Simulation summary

Task: estimate the DFT (r2SCAN) result for tetragonal Cr3GeN (P-42_1m, tetragonal).
Answer: cell volume per atom 12.6 Å3/atom
When Cr3GeN (P-421m) is measured, the volume is 11.59 Å³/atom (diffraction).